* argutite (germania), Te(O), 1 out of 32: hybrid DFT (HSE06) calculated widest gap near the Fermi level 1.722 eV, calculated gap between filled and empty levels 1.722 eV [experiment: undoped GeO2 (rutile, P42/mnm): band gap = 4.68 eV (10 K, optical absorption)]
* Rb4KF5 (space group Immm): DD-RSH-CAM calculated widest gap near the Fermi level 11.99 eV, calculated gap between filled and empty levels 11.99 eV
* As2Ga8P3Sb3 (space group P3m1), Sb(P)× (site 3 of 3), 48-atom supercell: PBE0+SOC calculated widest gap near the Fermi level 0.359 eV, calculated gap between filled and empty levels 0.359 eV
* MgO2 (space group Pa-3), Ga substituting for Mg, 1 in 16: r2SCAN+rVV10 calculated widest gap near the Fermi level 3.301 eV, calculated gap between filled and empty levels 0.000 eV [experiment: MgO2 (Pa-3): optical gap = 4.41 eV (nanostructure, UV-Vis absorption)]